Calculated properties

HSE06 hybrid DFT predicts that VIr2Al8 (Immm) has a DOS within ~0.4 eV of E_F of 0.136 states/eV per atom.
GGA-PBEsol gives a neutral C vacancy in Hf₂CSn (R-3m) (28-atom host supercell, chemical potentials taken from the elemental phases) an E_form of 3.12 eV.
r2SCAN meta-GGA predicts that a ThPo₂Br₂(001) slab (C2/m) (thickness t = 6.7 Å) has a γ_surf of 0.04 J/m^2.
DFT-LDA gives ordered GaSb₀.₂₅P₀.₇₅ (P6₃mc) (remark: doubtful: it includes the strain energy of another functional's geometry) a GaP–GaSb mixing energy (P63mc endmembers as reference) of 33.42 meV atom⁻¹.
r2SCAN meta-GGA gives a neutral Pd vacancy (site 2 of 3) in Sr2Pd4CuGe3 (P-4m2) (30-atom cell) a mean outward relaxation of the nearest neighbours around the defect of -0.095 Å and a largest displacement of a host atom of 0.191 Å.
r2SCAN meta-GGA gives a neutral Al vacancy in AlB₃N₄ (P-43m) (supercell of 64 atoms) (remark: doubtful) a largest atomic spin magnetic moment of 0.497 μB.
GGA-PBEsol gives Hf incorporated on the Sc sublattice (site 1 of 3) in ZrSc₃Ge₂C₂ (P3m1) (1 out of 12) an energy of substitution of -0.51 eV.
HSE06 hybrid DFT predicts that Pd incorporated on the Ta sublattice in TaBiBa₂O₆ (R-3) (1 out of 4) has a theoretical E_gap (HOMO-LUMO) of 0.000 eV.
HSE12s gives Mn incorporated on the Pd sublattice (site 2 of 3) in Bi₂Pd₃S₂ (C2/m) (1 out of 12) a DOS within ~0.4 eV of E_F of 0.268 states/eV per atom, a spin polarisation of the electronic states near the Fermi level of -5.16 %, a cell spin magnetic moment of 4.071 μB and a largest atomic spin magnetic moment of 4.220 μB.
r2SCAN meta-GGA predicts that chalcopyrite cadmium germanium diarsenide has a median ħω of optical transitions of 3.092 eV.
In the lab, GdNbO4 (C2/c) shows an optical gap of 4.93 eV (from a fit that allows for excitons, at an unstated temperature, by diffuse reflectance, on a powder). HSE06 hybrid DFT gives GdNbO4 (C2/c) a theoretical band gap of 5.14 eV.
HSE12s gives a neutral Pt interstitial in Pt3In4 (R-3m) (28-atom cell) a DOS within ~0.4 eV of E_F of 0.357 states/eV per atom.
r²SCAN+SOC predicts that a neutral Nb vacancy (site 3 of 5) in AlNb₁₄Ti (P4/mmm) (32-atom host supercell, chemical potentials taken from the elemental phases) has an E_form of 3.04 eV.
TM gives InAuZr (P6₃mc) (remark: doubtful: it includes the strain energy of another functional's geometry) a formation energy of -0.46 eV atom⁻¹.
HSE12 predicts that Sr incorporated on the La sublattice (18-fold site) in Pd₃CoLa₂Ge₄ (P4mm) (1 out of 8) has a DOS within ~0.4 eV of E_F of 0.427 states/eV per atom.
HSE06 hybrid DFT predicts that Fr2ScAgCl6 (Fm-3m) has a cell parameter a of 10.61 Å, a mass per unit volume of 4.510 g/cm^3, an average nearest-neighbor distance of 2.784 Å and a mean separation ⟨d⟩ between francium and its 12 closest neighbors of 3.755 Å.
PET-OMat-S (machine-learned potential) gives Pt incorporated on the Ir sublattice in half-Heusler IrTaGe (1 out of 8) an energy of substitution of 0.17 eV.
MS-PBEl predicts that a Si₃C(001) slab (Cmcm) (thickness t = 6.6 Å) has a workfunction of 4.69 eV.
SCAN gives neutral interstitial Al in Al₂Mo₃Nb₃C₄ (P3m1) (48-atom host supercell, chemical potentials taken from the elemental phases) (remark: doubtful: it includes the strain energy of another functional's geometry) an E_form of 2.41 eV.
GGA-PBEsol predicts that a neutral Fe vacancy in FeTiK₂O₆ (P4mm) (supercell of 40 atoms) has a DOS within ~0.4 eV of E_F of 0.290 states/eV per atom, a spin polarisation of the electronic states near the Fermi level of 28.33 %, a cell spin magnetic moment of 5.11 μB and a largest atomic spin magnetic moment of 1.968 μB.
SCAN predicts that a neutral Ge vacancy (next to 1 Ge, 1 Si and 2 Sn) in Sn3Ge3Si4 (Cm) (30-atom cell, from the pure elements) (remark: doubtful: it includes the strain energy of another functional's geometry) has an E_form of 2.22 eV.
r2SCAN meta-GGA gives PtB (Fmmm) (remark: doubtful: two programs disagree under PBEsol) a real refractive index (193 nm) of 1.506.
r2SCAN meta-GGA gives an AlFe₂(0001) slab (P-3m1) (thickness t = 12.7 Å) a γ_surf of 2.76 J/m^2.
PET-OMat-S+D3(BJ) (machine-learned potential) predicts that As substituting for P (8-fold site) in Sr2HgP2 (Cmc21) (1 in 12) has an energy of substitution of -0.08 eV.
r²SCAN-L predicts that ZrAl₂PbO₆ (P-3m1) has a theoretical lowest direct band-gap energy E_dir of 1.454 eV.
rVV10 predicts that Hf3PtSe8 (C2/m) has a B_0 of 34 GPa.
HSE06 hybrid DFT predicts that a Ru₅W(10-10) slab (P-62m) (thickness t = 8.2 Å) has a workfunction of 4.33 eV.
In the lab, CuLaO2 (R-3m) shows a = 3.833, c = 17.092 Å (delafossite). r2SCAN meta-GGA gives 3R-CuLaO₂ a cell parameter a of 3.845 Å and a c-axis lattice parameter of 16.95 Å.
GGA-PBEsol predicts that In₂Pd₂RuMg₃Ge (Amm2) has a longitudinal acoustic velocity (polycrystalline average) of 4.574 km/s, an aggregate shear-wave velocity V_S of 2.336 km/s and a Debye temperature derived from elastic moduli of 300.8 K.
r2SCAN meta-GGA predicts that Te incorporated on the S sublattice (site 2 of 3) in Sr₂SiS₄ (P2₁/m) (1 out of 16) has an energy of substitution of 1.31 eV.
HSE06 hybrid DFT gives a Cu₄ScLa(10-10) slab (P6/mmm) (thickness t = 7.3 Å) a workfunction of 3.71 eV.
GGA-PBEsol gives Ag₄Pd₅Mg (P4/mmm) a B_0 of 143 GPa.